Calculations on HfGe2TiO8 (space group Pmm2) (+2% uniaxial strain along [010]) with PBE+D3(BJ) yield a longest distance from O to its first shell of neighbours of 2.229 Å and a mean transverse strain of -0.435 %.
Calculations on orthorhombic tridymite (SiO2) (space group C2221) (+0.8% uniaxial strain along [100]) with HSE yield a calculated smallest direct gap of 7.320 eV. In the lab, unstrained SiO2 (P42/mnm) shows an optical gap of 8.75 eV (single crystal, 290 K, optical absorption threshold).